First-principles data

According to SCAN, cubic lead titanium oxide (started as Pmmm) (remark: doubtful: it includes the strain energy of another functional's geometry) has an energy relative to the I4/m structure of 15.91 meV/atom.
At the rigid-ion Morse (force field) level, high-temperature clinoenstatite (magnesium metasilicate) (+2% uniaxial strain along [001], other dimensions held) shows an energy relative to the unstrained cell of 3.315 meV/atom and a uniaxial stress, positive in tension of 4.760 GPa.
According to GGA-PBE, tetragonal O6 Os1 Sr2 Zn1 (space group P4/mmm, #123) has a volume of 13 Å³ per atom.
According to rVV10, cubic Ag1 Br6 K2 Sb1 (space group Fm3̄m, #225) has a hole mass (harmonic mean over directions) of 0.330 m_e.
At the GFN1-xTB (tight binding) level, In8P3As5 (space group Pm) (+2% biaxial strain in the (001) plane) shows an energy relative to the unstrained cell of 6.128 meV/atom and a mean in-plane stress, positive in tension of 1.792 GPa.
At the PBE+D3(BJ) level, tetragonal magnesium metastannate (space group P4mm, #99) shows a density of 4.564 g/cm³, a mean distance to the nearest neighbour of 2.013 Å, a lattice constant a of 3.734 Å, a lattice constant c of 4.984 Å and a mean distance from the Sn site to its 5 nearest neighbours of 2.027 Å.
According to Stillinger-Weber (force field), hexagonal cadmium(II) telluride (at 0.5 GPa) has a volume of 34 Å³ per atom. Experimentally, CdTe (F-43m) at ambient pressure has a volume of 34.01 Å³/atom (diffraction).
At the GGA-PBE level, monoclinic Na3 P1 S2 Se2 (space group P2₁, #4) shows a mean electron mass of 0.56 electron masses.
According to PET-OMAD-S (machine-learned potential), monoclinic As1 Ga4 P2 Sb1 (space group Cm, #8) (-2.4% biaxial strain in the (001) plane) has an energy relative to the unstrained cell of 10.27 meV/atom and a mean in-plane stress, positive in tension of -3.058 GPa.
At the GGA-PBE level, lacunar spinel V₄GaS₈ (space group F4̄3m, #216) (+2.4% uniaxial strain along [001]) shows a volume of 18 Å³ per atom. Experiment gives unstrained V4GaS8 (F-43m) a volume of 17.34 Å³/atom (diffraction).
At the RPBE level, trigonal Al2 Ga1 N1 P2 (space group P3m1, #156) (at 1.5 GPa) shows a volume of 18 Å³ per atom.
According to revPBE, rhombohedral In1 N2 Sc1 (space group R3̄m, #166) (+4.5% uniaxial strain along [1-100]) (remark: doubtful: it includes the strain energy of another functional's geometry) has an energy relative to the unstrained cell of 15.81 meV/atom.
According to HSE06@PBE, BAlAsSb (space group R3m) has a calculated smallest direct gap of 1.885 eV.
At the GGA-PBEsol level, Ga7AlP8 (space group P-4m2) (on the lattice of Ga7AlAs8) shows a mean distance to the nearest neighbour of 2.451 Å and a mean distance from the P site to its 4 nearest neighbours of 2.451 Å.
According to GGA-PBEsol, trigonal As1 Ga3 P1 Sb1 (space group P3m1, #156) (remark: without LO-TO splitting) has a top optical phonon of 341 cm⁻¹.
At the PBE0 level, tetragonal lead(IV) fluoride (space group I4/mmm, #139) shows a calculated smallest direct gap of 4.864 eV.